Relaxed structures from a DFT study of S on O's site in HfO2 (Pca21)

They can include metastable forms and reference structures, such as a clean host or a free molecule. Learned potentials proposed many of the starting structures, and made any amorphous part.

A periodic cell (Hf32O63S, charge +6), relaxed in r2SCAN with forces of up to 0.17 eV/Å left:
96
Lattice="10.4923 0 0 5.2462 -10.0601 0 5.2462 0 -10.1175" pbc="T T T"
O 11.842 -5.281 -8.856
O 9.223 -4.833 -8.87
O 14.518 -4.749 -8.88
O 9.987 -9.885 -8.764
O 14.521 -9.843 -8.778
O 17.156 -5.228 -8.846
O 12.03 -0.136 -8.838
O 11.47 -8.05 -8.481
O 6.008 -2.849 -8.46
O 13.893 -7.07 -8.409
O 11.21 -2.856 -8.361
O 8.587 -2.156 -8.387
O 16.448 -7.827 -8.34
O 8.743 -7.376 -8.335
O 13.85 -2.178 -8.289
S 10.595 -9.013 -7.616
Hf 15.585 -6.096 -7.65
Hf 10.239 -6.043 -7.57
Hf 12.893 -3.896 -7.595
Hf 7.686 -3.812 -7.635
Hf 10.307 -1.245 -7.523
Hf 17.99 -8.806 -7.434
Hf 13.481 -8.596 -7.259
Hf 5.018 -1.649 -7.277
O 11.698 -10.052 -7.18
O 9.055 -4.805 -6.368
O 3.715 -0.031 -6.448
O 6.474 -5.166 -6.313
O 11.687 -5.218 -6.329
O 14.326 -4.916 -6.33
O 11.579 -0.147 -6.243
O 14.28 -10.025 -6.131
O 14.83 -7.46 -6.049
O 6.884 -2.577 -6.033
O 12.246 -7.882 -5.771
O 9.713 -7.109 -5.839
O 12.312 -2.842 -5.844
O 9.68 -2.301 -5.817
O 17.52 -7.84 -5.695
O 4.365 -2.348 -5.589
Hf 8.035 -6.168 -5.076
Hf 13.246 -6.199 -5.042
Hf 5.418 -3.958 -4.991
Hf 10.664 -3.881 -5.03
Hf 13.172 -1.218 -5.01
Hf 15.843 -8.917 -4.883
Hf 8.074 -1.33 -4.88
Hf 10.475 -8.563 -4.692
O 6.613 -0.1 -4.004
O 9.251 -9.939 -3.834
O 6.638 -5.283 -3.777
O 11.896 -5.252 -3.795
O 9.231 -4.876 -3.804
O 14.503 -4.876 -3.806
O 11.899 -0.202 -3.705
O 14.544 -9.983 -3.645
O 8.807 -7.397 -3.46
O 13.938 -7.32 -3.411
O 6.071 -2.834 -3.353
O 11.224 -2.881 -3.274
O 3.335 -2.175 -3.19
O 8.644 -2.25 -3.192
O 5.981 -7.946 -3.104
O 11.316 -7.828 -3.089
Hf 5.115 -1.195 -2.611
Hf 7.791 -8.92 -2.53
Hf 13.011 -8.935 -2.505
Hf 5.073 -6.186 -2.542
Hf 10.341 -6.135 -2.471
Hf 7.7 -3.916 -2.507
Hf 12.97 -3.864 -2.524
Hf 10.396 -1.261 -2.425
O 9.196 -9.867 -1.28
O 6.473 -5.222 -1.279
O 11.751 -5.239 -1.26
O 3.85 -4.85 -1.279
O 9.12 -4.841 -1.29
O 6.531 -0.247 -1.341
O 14.378 -9.863 -1.137
O 1.331 -0.239 -1.113
O 7.219 -7.837 -0.809
O 9.804 -7.203 -0.75
O 4.508 -7.14 -0.795
O 1.933 -2.857 -0.763
O 4.595 -2.205 -0.796
O 12.455 -7.92 -0.718
O 7.16 -2.903 -0.726
O 9.767 -2.191 -0.699
Hf 5.468 -8.755 -0.346
Hf 2.99 -1.274 -0.083
Hf 10.722 -8.885 -0.022
Hf 8.083 -6.165 -0.031
Hf 13.258 -6.217 -0.009
Hf 5.418 -3.908 -0.017
Hf 10.688 -3.859 -0.05
Hf 8.001 -1.278 -0.008

A periodic cell (Hf32O63S, charge +5, atomic moments summing to 0.7 μB), relaxed in r2SCAN with forces of up to 0.26 eV/Å left:
96
Lattice="10.4923 0 0 5.2462 -10.0601 0 5.2462 0 -10.1175" pbc="T T T"
Hf 13.289 -1.268 -10.104
O 11.842 -5.27 -8.868
O 17.143 -5.236 -8.864
O 9.231 -4.783 -8.885
O 14.518 -4.787 -8.888
O 9.923 -9.996 -8.77
O 14.525 -9.856 -8.796
O 12.041 -0.137 -8.845
O 6.014 -2.876 -8.473
O 8.624 -7.226 -8.357
O 13.853 -7.099 -8.395
O 11.215 -2.852 -8.356
O 8.584 -2.154 -8.376
O 11.319 -7.967 -8.326
O 16.431 -7.856 -8.342
O 13.858 -2.22 -8.306
Hf 7.69 -3.829 -7.651
Hf 15.578 -6.131 -7.649
Hf 10.242 -6.02 -7.601
Hf 12.906 -3.902 -7.597
Hf 18.046 -8.795 -7.479
Hf 10.316 -1.228 -7.534
S 10.42 -8.968 -7.408
Hf 13.383 -8.629 -7.26
Hf 5.057 -1.633 -7.326
O 6.495 -0.065 -7.252
O 9.053 -4.785 -6.364
O 3.681 -0.082 -6.439
O 6.47 -5.185 -6.324
O 11.689 -5.225 -6.337
O 14.332 -4.913 -6.333
O 11.594 -0.151 -6.252
O 14.29 -10.016 -6.158
O 14.841 -7.451 -6.039
O 6.92 -2.615 -6.024
O 9.731 -7.076 -5.842
O 12.339 -2.861 -5.84
O 9.712 -2.28 -5.811
O 12.304 -7.892 -5.688
O 17.558 -7.844 -5.742
O 4.402 -2.329 -5.604
Hf 8.032 -6.161 -5.085
Hf 13.267 -6.198 -5.03
Hf 5.424 -3.949 -5.003
Hf 10.672 -3.881 -5.038
Hf 13.183 -1.24 -4.998
Hf 15.869 -8.913 -4.927
Hf 8.081 -1.315 -4.913
Hf 10.484 -8.567 -4.713
O 6.616 -0.111 -4.005
O 9.254 -9.932 -3.828
O 6.662 -5.258 -3.783
O 11.904 -5.243 -3.8
O 9.247 -4.871 -3.806
O 14.527 -4.878 -3.805
O 14.554 -9.954 -3.668
O 11.91 -0.199 -3.693
O 8.798 -7.39 -3.462
O 13.932 -7.291 -3.36
O 11.236 -2.864 -3.285
O 6.063 -2.836 -3.338
O 6.021 -7.9 -3.183
O 3.349 -2.185 -3.193
O 8.645 -2.233 -3.216
O 11.316 -7.831 -3.089
Hf 5.121 -1.183 -2.61
Hf 7.772 -8.908 -2.515
Hf 13.011 -8.929 -2.512
Hf 5.088 -6.2 -2.532
Hf 10.338 -6.145 -2.484
Hf 7.71 -3.898 -2.51
Hf 12.976 -3.868 -2.525
Hf 10.396 -1.239 -2.439
O 9.18 -9.872 -1.281
O 6.486 -5.22 -1.281
O 11.742 -5.237 -1.277
O 3.863 -4.852 -1.283
O 9.116 -4.853 -1.294
O 6.529 -0.241 -1.341
O 14.379 -9.864 -1.151
O 1.31 -0.234 -1.091
O 7.182 -7.861 -0.759
O 4.528 -7.169 -0.775
O 9.788 -7.215 -0.756
O 1.941 -2.867 -0.762
O 4.595 -2.193 -0.79
O 12.452 -7.92 -0.717
O 7.175 -2.885 -0.728
O 9.778 -2.208 -0.728
Hf 5.439 -8.8 -0.221
Hf 10.684 -3.878 -0.058
Hf 2.981 -1.273 -0.071
Hf 10.718 -8.896 -0.026
Hf 8.073 -6.18 -0.029
Hf 13.263 -6.215 -0.018
Hf 5.433 -3.888 -0.027

A periodic cell (Hf32O63S, charge +6), relaxed in r2SCAN with forces of up to 0.37 eV/Å left:
96
Lattice="10.4923 0 0 5.2462 -10.0601 0 5.2462 0 -10.1175" pbc="T T T"
Hf 10.65 -8.881 -10.072
Hf 15.912 -8.883 -10.089
Hf 8.01 -1.094 -10.063
Hf 13.253 -6.185 -10.029
O 17.051 -5.22 -8.955
O 9.121 -4.673 -8.994
O 14.479 -9.822 -8.859
O 11.879 -0.145 -8.866
O 19.747 -9.832 -8.829
O 14.474 -4.787 -8.84
O 6.625 -0.155 -8.846
O 11.836 -5.148 -8.72
O 11.229 -2.751 -8.412
O 16.403 -7.89 -8.277
O 8.432 -7.156 -8.336
O 5.917 -2.844 -8.309
O 8.576 -2.105 -8.318
O 13.832 -2.11 -8.341
O 11.177 -7.875 -8.24
O 13.796 -7.157 -8.249
Hf 10.095 -6.148 -8.034
Hf 12.977 -8.89 -7.666
Hf 7.642 -3.797 -7.652
Hf 18.161 -8.885 -7.567
Hf 15.577 -6.168 -7.619
Hf 12.995 -3.719 -7.612
Hf 5.08 -1.131 -7.592
Hf 10.325 -1.118 -7.631
O 9.224 -4.967 -6.402
O 9.088 -9.87 -6.274
O 14.312 -9.739 -6.313
O 6.466 -5.179 -6.325
O 14.247 -4.864 -6.31
O 11.724 -0.205 -6.329
O 6.495 -0.097 -6.306
S 11.289 -6.498 -5.914
O 4.504 -2.193 -5.86
O 9.758 -2.052 -5.892
O 12.351 -7.594 -5.769
O 15.155 -7.232 -5.753
O 12.258 -2.996 -5.81
O 7.2 -2.821 -5.834
O 7.264 -7.885 -5.738
O 10.004 -7.235 -5.574
Hf 13.249 -1.271 -5.092
Hf 8.072 -1.115 -5.121
Hf 15.989 -8.951 -5.018
Hf 7.984 -6.148 -5.019
Hf 5.494 -3.752 -5.046
Hf 10.59 -9.176 -4.89
Hf 13.82 -6.195 -4.815
O 11.681 -5.538 -4.804
Hf 10.416 -3.526 -4.796
O 14.519 -9.903 -3.781
O 9.356 -4.953 -3.756
O 6.672 -0.237 -3.781
O 11.92 -0.239 -3.784
O 9.254 -9.988 -3.73
O 6.757 -5.21 -3.724
O 14.748 -4.869 -3.72
O 8.856 -2.382 -3.525
O 3.455 -2.252 -3.413
O 11.235 -7.909 -3.291
O 8.586 -7.287 -3.276
O 6.092 -2.805 -3.303
O 5.959 -7.925 -3.209
O 11.379 -2.887 -3.169
O 13.905 -7.192 -3.06
Hf 7.687 -8.914 -2.483
Hf 12.938 -8.903 -2.494
Hf 7.763 -3.833 -2.499
Hf 5.108 -1.224 -2.486
Hf 10.349 -1.138 -2.488
Hf 10.224 -6.352 -2.408
Hf 5.232 -6.244 -2.33
Hf 13.166 -3.572 -2.177
O 11.753 -5.156 -1.528
O 14.358 -9.827 -1.253
O 3.884 -4.918 -1.29
O 6.466 -0.179 -1.26
O 9.108 -9.894 -1.233
O 6.516 -5.156 -1.159
O 9.074 -4.87 -1.229
O 1.221 -0.195 -1.238
O 4.3 -2.354 -0.941
O 12.345 -7.86 -0.776
O 7.092 -2.743 -0.809
O 9.695 -2.193 -0.81
O 7.12 -7.846 -0.723
O 9.729 -7.198 -0.648
O 1.829 -2.803 -0.563
O 4.587 -7.075 -0.425
Hf 13.155 -6.167 -0.121
Hf 10.583 -3.855 -0.03
Hf 5.448 -3.767 -0.005
Hf 8.027 -1.11 -0.001

A periodic cell (Hf32O63S, charge +5, atomic moments summing to 0.7 μB), relaxed in r2SCAN with forces of up to 0.40 eV/Å left:
96
Lattice="10.4923 0 0 5.2462 -10.0601 0 5.2462 0 -10.1175" pbc="T T T"
Hf 10.654 -8.886 -10.093
Hf 10.69 -3.8 -10.111
Hf 8.022 -1.097 -10.08
Hf 13.255 -6.193 -10.033
O 17.078 -5.22 -8.952
O 9.152 -4.724 -8.952
O 14.486 -9.818 -8.873
O 6.634 -0.164 -8.853
O 11.881 -0.156 -8.874
O 19.757 -9.846 -8.844
O 14.487 -4.799 -8.846
O 11.838 -5.166 -8.707
O 11.225 -2.768 -8.391
O 11.192 -7.854 -8.266
O 16.421 -7.89 -8.296
O 8.467 -7.176 -8.342
O 5.914 -2.855 -8.307
O 8.588 -2.111 -8.329
O 13.818 -2.118 -8.316
O 13.806 -7.15 -8.227
Hf 10.097 -6.163 -7.904
Hf 12.965 -8.889 -7.668
Hf 7.658 -3.799 -7.654
Hf 18.164 -8.9 -7.581
Hf 15.607 -6.163 -7.633
Hf 12.995 -3.739 -7.604
Hf 5.084 -1.141 -7.595
Hf 10.323 -1.119 -7.639
O 9.219 -4.88 -6.364
O 9.08 -9.869 -6.301
O 14.311 -9.734 -6.325
O 6.516 -5.189 -6.345
O 14.373 -4.797 -6.311
O 11.722 -0.21 -6.335
O 6.478 -0.098 -6.326
O 9.766 -2.03 -5.876
O 15.175 -7.203 -5.76
S 11.524 -6.355 -5.85
O 12.26 -3.045 -5.785
O 7.194 -2.81 -5.841
O 4.514 -2.168 -5.826
O 7.263 -7.895 -5.749
O 12.33 -7.723 -5.674
O 9.999 -7.18 -5.668
Hf 5.499 -3.772 -5.066
Hf 13.252 -1.259 -5.099
Hf 8.052 -1.096 -5.122
Hf 15.98 -8.944 -5.026
Hf 8.01 -6.158 -5.03
Hf 10.576 -9.089 -4.948
Hf 13.792 -6.161 -4.882
Hf 10.375 -3.529 -4.774
O 11.56 -5.568 -4.482
O 9.234 -9.946 -3.773
O 14.512 -9.895 -3.795
O 6.697 -5.226 -3.76
O 6.658 -0.215 -3.808
O 11.901 -0.244 -3.796
O 9.254 -4.906 -3.73
O 14.66 -4.817 -3.715
O 8.831 -2.365 -3.513
O 3.41 -2.196 -3.381
O 8.573 -7.267 -3.281
O 6.069 -2.809 -3.295
O 11.173 -7.958 -3.212
O 5.954 -7.932 -3.211
O 13.882 -7.187 -3.128
O 11.351 -2.9 -3.139
Hf 7.69 -8.914 -2.505
Hf 12.93 -8.897 -2.512
Hf 10.231 -6.316 -2.451
Hf 7.726 -3.861 -2.508
Hf 5.098 -1.189 -2.526
Hf 10.336 -1.137 -2.489
Hf 5.188 -6.241 -2.38
Hf 13.17 -3.593 -2.202
O 11.758 -5.166 -1.504
O 9.115 -9.893 -1.258
O 14.345 -9.856 -1.271
O 3.891 -4.91 -1.256
O 6.468 -0.201 -1.269
O 6.501 -5.19 -1.177
O 9.067 -4.868 -1.228
O 1.227 -0.2 -1.25
O 4.332 -2.345 -0.941
O 12.373 -7.881 -0.76
O 7.114 -2.788 -0.777
O 9.72 -2.189 -0.784
O 7.154 -7.878 -0.705
O 9.75 -7.184 -0.659
O 4.562 -7.15 -0.557
O 1.859 -2.819 -0.561
Hf 13.192 -6.185 -0.103
Hf 10.673 -8.881 0.001
Hf 10.599 -3.868 -0.042
Hf 8.027 -1.129 -0.008

A periodic cell (Hf32O63S, charge +3, atomic moments summing to 0.8 μB), relaxed in r2SCAN with forces of up to 0.47 eV/Å left:
96
Lattice="10.4923 0 0 5.2462 -10.0601 0 5.2462 0 -10.1175" pbc="T T T"
Hf 8.067 -1.193 -10.107
O 19.743 -9.916 -8.934
O 11.871 -0.279 -8.858
O 6.652 -0.005 -8.894
O 14.579 -9.897 -8.834
O 17.153 -5.266 -8.837
O 11.901 -5.249 -8.788
O 14.533 -4.867 -8.836
O 9.196 -4.818 -8.85
S 10.384 -7.853 -8.326
O 16.524 -7.876 -8.328
O 8.826 -7.347 -8.263
O 13.748 -7.257 -8.321
O 5.934 -2.825 -8.346
O 13.807 -2.157 -8.316
O 8.544 -2.125 -8.254
O 11.143 -2.983 -8.223
Hf 15.562 -6.209 -7.567
Hf 7.613 -3.812 -7.598
Hf 5.077 -1.164 -7.591
Hf 10.335 -1.246 -7.566
Hf 13.12 -8.991 -7.513
Hf 18.069 -9.033 -7.548
Hf 13.013 -3.821 -7.547
Hf 10.336 -5.679 -7.353
O 9.108 -9.828 -6.352
O 6.478 -0.16 -6.358
O 14.375 -9.912 -6.303
O 6.44 -5.209 -6.322
O 14.334 -4.859 -6.303
O 11.708 -0.187 -6.329
O 11.767 -5.07 -6.189
O 9.023 -4.677 -6.246
O 12.394 -7.846 -5.872
O 7.178 -7.876 -5.802
O 15.022 -7.237 -5.796
O 7.126 -2.831 -5.794
O 12.428 -2.787 -5.758
O 4.548 -2.165 -5.819
O 9.821 -7.055 -5.745
O 9.817 -2.129 -5.704
Hf 10.676 -8.83 -5.073
Hf 15.929 -8.882 -5.019
Hf 8.03 -6.199 -5.021
Hf 13.306 -6.202 -5.012
Hf 5.417 -3.843 -5.038
Hf 8.024 -1.198 -5.036
Hf 13.337 -1.158 -5.035
Hf 10.697 -3.746 -4.905
O 9.315 -9.853 -3.8
O 14.52 -9.868 -3.819
O 6.667 -5.224 -3.774
O 9.3 -4.84 -3.759
O 14.558 -4.849 -3.778
O 6.656 -0.17 -3.819
O 11.925 -0.182 -3.824
O 11.947 -5.201 -3.737
O 11.228 -7.86 -3.291
O 8.586 -7.209 -3.257
O 13.854 -7.211 -3.251
O 3.366 -2.17 -3.255
O 8.588 -2.208 -3.266
O 5.966 -7.923 -3.213
O 5.977 -2.853 -3.241
O 11.251 -2.859 -3.167
Hf 12.932 -8.881 -2.559
Hf 10.303 -1.197 -2.591
Hf 7.758 -8.907 -2.547
Hf 5.106 -6.211 -2.529
Hf 10.33 -6.202 -2.525
Hf 7.706 -3.881 -2.51
Hf 13.001 -3.845 -2.498
Hf 5.099 -1.17 -2.532
O 14.328 -9.926 -1.351
O 1.286 -0.326 -1.351
O 9.102 -9.883 -1.254
O 3.861 -4.872 -1.261
O 6.479 -0.192 -1.276
O 6.461 -5.251 -1.231
O 11.72 -5.234 -1.249
O 9.087 -4.857 -1.247
O 7.114 -7.924 -0.723
O 12.417 -7.892 -0.727
O 4.497 -7.259 -0.735
O 9.772 -7.23 -0.726
O 1.956 -2.909 -0.654
O 7.149 -2.896 -0.692
O 4.545 -2.188 -0.704
O 9.783 -2.182 -0.744
Hf 5.398 -9.067 -0.302
Hf 13.23 -6.153 -0.082
Hf 10.67 -8.907 -0.014
Hf 8.043 -6.232 0
Hf 5.421 -3.873 0.001
Hf 10.649 -3.862 -0.013
Hf 8.028 -1.213 -0.032

A periodic cell (Hf64O127S, charge +6), relaxed in r2SCAN:
192
Lattice="0 10.0601 10.1175 0 10.0601 -10.1175 -10.4923 10.0601 0" pbc="T T T"
O -3.843 14.887 -8.825
O -6.471 15.285 -8.837
O -0.502 10.256 -8.749
O -1.716 12.774 -8.324
O -7.179 17.96 -8.344
Hf -5.448 13.941 -7.561
Hf -8.025 16.23 -7.616
S -10.357 21.182 -7.602
Hf -2.917 11.319 -7.436
Hf -0.187 8.403 -7.232
O -9.257 20.126 -7.198
O -1.488 10.02 -6.411
O -4.032 14.896 -6.298
O -6.683 15.286 -6.308
O -6.647 20.157 -6.168
O -8.848 17.545 -6.005
O -5.958 12.927 -5.775
O -0.758 13.03 -5.812
O -3.351 17.269 -5.756
O -6.025 17.833 -5.781
O -3.354 12.256 -5.703
O -8.739 22.303 -5.743
O -0.859 7.726 -5.543
Hf -7.68 13.895 -5.05
Hf -2.568 8.85 -4.988
Hf -5.138 11.258 -4.997
Hf -2.47 13.985 -5.048
Hf -10.322 16.139 -4.972
Hf -5.071 16.23 -5.02
Hf -7.647 18.816 -4.88
Hf -0.043 11.562 -4.638
O -9.124 20.045 -4.029
O -1.238 5.224 -3.768
O -3.876 9.874 -3.751
O -6.461 10.235 -3.762
O -1.271 10.19 -3.789
O -9.092 14.862 -3.771
O -3.828 14.871 -3.754
O -6.47 15.266 -3.774
O -1.244 15.273 -3.781
O -3.814 19.922 -3.753
O -9.101 24.949 -3.765
O -6.43 20.241 -3.708
O -1.714 12.746 -3.417
O -7.131 12.884 -3.274
O -9.715 17.288 -3.293
O -7.112 22.915 -3.318
O -1.965 7.89 -3.16
O -4.503 12.247 -3.213
O -4.53 17.251 -3.235
O -7.133 17.903 -3.184
O -1.89 17.936 -3.223
O -9.701 22.364 -3.045
Hf -0.19 3.88 -2.536
Hf -2.818 6.198 -2.489
Hf -0.204 8.846 -2.516
Hf -5.395 8.886 -2.53
Hf -7.969 11.222 -2.534
Hf -2.818 11.211 -2.485
Hf -5.403 13.915 -2.498
Hf -8.047 16.224 -2.47
Hf -2.801 16.257 -2.524
Hf -7.969 21.253 -2.49
Hf -0.188 14.002 -2.44
Hf -5.359 18.927 -2.443
O -1.417 5.236 -1.252
O -1.39 10.256 -1.259
O -9.289 14.927 -1.256
O -6.635 15.296 -1.259
O -1.42 15.27 -1.251
O -9.25 19.907 -1.346
O -4.019 9.863 -1.238
O -6.61 10.243 -1.233
O -4.023 14.907 -1.239
O -3.992 19.912 -1.211
O -6.617 20.307 -1.209
O -9.258 24.94 -1.243
O -0.731 2.946 -0.756
O -8.541 12.292 -0.778
O -3.345 7.189 -0.671
O -5.935 7.859 -0.729
O -0.707 7.897 -0.712
O -3.336 12.234 -0.712
O -5.958 12.929 -0.718
O -0.719 12.92 -0.696
O -8.569 17.255 -0.682
O -3.333 17.27 -0.737
O -5.943 17.946 -0.685
O -0.714 17.923 -0.712
O -8.534 22.245 -0.674
O -3.307 22.309 -0.712
O -5.934 22.951 -0.705
O -8.556 27.294 -0.732
Hf -10.281 11.371 -0.351
Hf -2.479 3.888 0.001
Hf -5.059 6.158 0.02
Hf -7.56 8.774 -0.04
Hf -2.46 8.902 0.021
Hf -5.08 11.245 0.024
Hf -2.446 13.895 0.049
Hf -7.678 13.985 -0.025
Hf -10.326 16.294 0.018
Hf -5.073 16.274 0.006
Hf -2.459 18.848 0.01
Hf -7.676 18.945 0.04
Hf -10.305 21.279 -0.002
Hf -5.03 21.291 0.043
Hf -7.689 23.932 0.032
Hf -10.312 26.286 -0.009
O -1.277 5.25 1.269
O -3.885 9.863 1.292
O -6.562 10.295 1.349
O -1.224 10.259 1.276
O -9.128 14.861 1.292
O -3.852 14.909 1.282
O -1.206 15.273 1.282
O -6.468 15.371 1.268
O -9.074 19.932 1.259
O -3.612 20.009 1.304
O -6.374 20.286 1.311
O -9.077 24.941 1.28
O -9.497 12.08 1.645
O -7.108 13.06 1.723
O -9.722 27.319 1.682
O -4.582 7.19 1.832
O -1.933 7.914 1.832
O -4.567 12.244 1.813
O -9.804 17.244 1.846
O -4.481 17.317 1.772
O -1.834 17.922 1.842
O -9.795 22.284 1.824
O -4.51 22.339 1.837
O -7.153 22.966 1.843
O -1.939 12.922 1.863
O -7.176 17.963 1.859
Hf -2.846 6.269 2.54
Hf -5.385 13.996 2.483
Hf -0.24 4.078 2.577
Hf -5.439 8.855 2.574
Hf -0.183 8.906 2.551
Hf -2.821 11.223 2.556
Hf -0.177 13.888 2.558
Hf -2.824 16.226 2.558
Hf -8.048 16.281 2.561
Hf -5.433 18.915 2.598
Hf -8.056 21.29 2.567
Hf -7.499 11.551 2.888
O -1.412 5.292 3.78
O -4.059 9.851 3.831
O -1.435 10.266 3.832
O -9.297 14.929 3.832
O -4.058 14.892 3.814
O -6.662 15.206 3.814
O -1.424 15.265 3.813
O -9.31 19.935 3.826
O -4.114 19.981 3.85
O -6.703 20.307 3.84
O -9.258 25.012 3.807
O -6.16 12.664 4.101
O -3.399 17.271 4.307
O -0.707 7.907 4.368
O -3.397 12.244 4.359
O -0.699 12.926 4.4
O -8.577 17.252 4.373
O -5.989 17.921 4.353
O -8.603 22.292 4.389
Hf -2.437 8.878 5.092
Hf -5.03 11.171 5.147
Hf -2.469 13.893 5.084
Hf -7.741 13.955 5.123
Hf -10.319 16.314 5.103
Hf -5.096 16.253 5.093
Hf -7.721 18.943 5.089
Hf -10.342 21.279 5.113
O -3.853 14.886 6.345
O -6.478 15.24 6.333
O -1.206 10.23 6.391
O -9.073 19.915 6.389
O -4.519 12.217 6.883
O -1.913 12.91 6.877
O -9.778 17.241 6.902
O -4.541 17.26 6.862
O -7.15 17.938 6.898
O -9.821 22.218 7.033
Hf -0.16 8.838 7.626
Hf -2.783 11.238 7.625
Hf -5.412 13.896 7.621
Hf -8.011 16.254 7.611
O -4.024 14.879 8.879
O -6.639 15.249 8.866
O -1.383 10.262 8.958
O -9.205 19.873 9.002

A periodic cell (Hf64O127S, charge +5, atomic moments summing to 0.8 μB), relaxed in r2SCAN:
192
Lattice="0 10.0601 10.1175 0 10.0601 -10.1175 -10.4923 10.0601 0" pbc="T T T"
O -0.802 10.012 -8.959
O -3.846 14.894 -8.827
O -6.467 15.292 -8.831
O -1.754 12.82 -8.327
O -7.189 17.97 -8.325
Hf -5.445 13.94 -7.559
Hf -8.033 16.239 -7.584
Hf -0.384 8.512 -7.479
Hf -2.902 11.299 -7.488
O -9.268 20.081 -7.265
S -10.316 21.269 -7.228
O -1.586 10.021 -6.399
O -4.034 14.905 -6.299
O -6.681 15.282 -6.304
O -6.641 20.168 -6.166
O -8.694 17.404 -5.879
O -3.336 12.262 -5.75
O -5.955 12.934 -5.764
O -0.729 13.072 -5.804
O -3.341 17.273 -5.759
O -5.982 17.864 -5.768
O -0.806 7.785 -5.679
O -8.654 22.302 -5.64
Hf -2.478 13.993 -5.06
Hf -2.56 8.836 -4.991
Hf -5.13 11.258 -5.012
Hf -7.692 13.902 -5.041
Hf -10.319 16.196 -5.014
Hf -5.066 16.242 -5.02
Hf -7.647 18.813 -4.879
Hf -0.045 11.594 -4.596
O -9.121 20.06 -4.019
O -1.222 5.232 -3.777
O -3.873 9.881 -3.758
O -1.268 10.195 -3.791
O -6.465 10.262 -3.756
O -9.085 14.894 -3.784
O -6.459 15.274 -3.774
O -1.239 15.284 -3.785
O -3.816 19.932 -3.767
O -9.098 24.965 -3.764
O -3.814 14.894 -3.749
O -6.423 20.267 -3.7
O -1.702 12.748 -3.43
O -9.731 17.303 -3.284
O -7.111 22.948 -3.29
O -1.94 7.877 -3.198
O -4.492 12.271 -3.238
O -7.15 12.906 -3.242
O -4.535 17.264 -3.234
O -7.133 17.922 -3.17
O -1.892 17.955 -3.246
O -9.691 22.385 -3.003
Hf -0.184 3.879 -2.536
Hf -2.809 6.199 -2.496
Hf -5.409 8.9 -2.531
Hf -0.198 8.858 -2.521
Hf -2.827 11.218 -2.497
Hf -8.013 11.255 -2.483
Hf -5.404 13.929 -2.498
Hf -8.05 16.232 -2.488
Hf -2.804 16.296 -2.505
Hf -7.961 21.269 -2.495
Hf -0.194 14.026 -2.439
Hf -5.359 18.94 -2.443
O -1.415 5.23 -1.255
O -1.401 10.263 -1.27
O -9.29 14.925 -1.266
O -6.648 15.301 -1.264
O -1.431 15.273 -1.252
O -9.252 19.921 -1.349
O -4.032 9.878 -1.247
O -6.631 10.246 -1.225
O -4.036 14.922 -1.236
O -3.994 19.942 -1.228
O -6.623 20.316 -1.211
O -9.268 24.96 -1.239
O -0.725 17.908 -0.761
O -0.734 2.91 -0.745
O -3.345 7.202 -0.681
O -5.946 7.873 -0.718
O -0.715 7.908 -0.719
O -3.354 12.247 -0.729
O -8.613 12.258 -0.683
O -5.984 12.92 -0.731
O -0.732 12.925 -0.706
O -8.579 17.265 -0.693
O -3.346 17.305 -0.731
O -5.952 17.966 -0.678
O -8.529 22.254 -0.655
O -3.314 22.306 -0.716
O -5.935 22.971 -0.705
O -8.565 27.308 -0.724
Hf -10.394 11.289 -0.19
Hf -2.477 3.882 0
Hf -5.063 6.166 0.02
Hf -7.577 8.788 -0.025
Hf -2.467 8.913 0.015
Hf -5.093 11.25 0.023
Hf -2.455 13.899 0.039
Hf -7.702 13.974 -0.036
Hf -10.327 16.304 0.003
Hf -5.078 16.295 0.01
Hf -2.427 18.939 -0.017
Hf -7.692 18.954 0.032
Hf -10.309 21.291 -0.014
Hf -5.054 21.3 0.036
Hf -7.693 23.952 0.039
Hf -10.324 26.302 -0.002
O -1.285 5.28 1.254
O -3.893 9.873 1.282
O -1.234 10.273 1.257
O -9.139 14.876 1.276
O -3.87 14.892 1.275
O -1.211 15.263 1.276
O -6.491 15.367 1.256
O -9.097 19.931 1.253
O -3.708 19.97 1.298
O -6.416 20.308 1.304
O -9.08 24.956 1.282
O -6.57 10.305 1.354
O -7.126 13.061 1.722
O -9.741 27.335 1.717
O -4.585 7.2 1.829
O -1.941 7.93 1.827
O -4.581 12.25 1.807
O -9.816 17.25 1.838
O -4.558 17.263 1.826
O -1.973 17.835 1.751
O -9.802 22.288 1.815
O -4.525 22.333 1.824
O -7.157 22.977 1.843
O -9.585 12.183 1.887
O -1.953 12.926 1.85
O -7.197 17.98 1.85
Hf -2.848 6.278 2.534
Hf -0.187 8.919 2.537
Hf -2.822 11.23 2.545
Hf -5.405 14.004 2.474
Hf -0.242 4.106 2.551
Hf -5.441 8.861 2.577
Hf -0.18 13.893 2.552
Hf -2.858 16.183 2.563
Hf -8.051 16.295 2.551
Hf -5.439 18.933 2.579
Hf -8.057 21.294 2.552
Hf -7.5 11.561 2.898
O -1.422 5.307 3.775
O -4.053 9.86 3.82
O -1.432 10.271 3.8
O -9.294 14.937 3.822
O -4.077 14.875 3.823
O -6.662 15.23 3.809
O -1.44 15.26 3.809
O -9.305 19.938 3.825
O -4.131 19.979 3.839
O -6.705 20.319 3.834
O -9.284 24.995 3.799
O -6.147 12.681 4.093
O -3.387 17.254 4.314
O -0.704 7.916 4.353
O -3.389 12.241 4.361
O -0.712 12.923 4.379
O -8.575 17.265 4.368
O -5.987 17.943 4.364
O -8.596 22.306 4.358
Hf -2.433 8.892 5.071
Hf -5.031 11.178 5.135
Hf -2.466 13.902 5.083
Hf -7.729 13.982 5.132
Hf -10.322 16.323 5.097
Hf -5.097 16.273 5.09
Hf -7.72 18.963 5.091
Hf -10.328 21.301 5.096
O -1.204 10.244 6.339
O -3.845 14.904 6.345
O -6.469 15.262 6.336
O -9.07 19.935 6.41
O -4.528 12.243 6.863
O -1.912 12.925 6.873
O -9.774 17.257 6.888
O -4.536 17.278 6.862
O -7.151 17.95 6.899
O -9.794 22.273 6.952
Hf -0.161 8.863 7.606
Hf -2.791 11.258 7.59
Hf -5.411 13.913 7.623
Hf -8.019 16.274 7.617
O -1.389 10.284 8.84
O -4.024 14.89 8.877
O -6.644 15.269 8.87
O -9.248 19.889 9.04
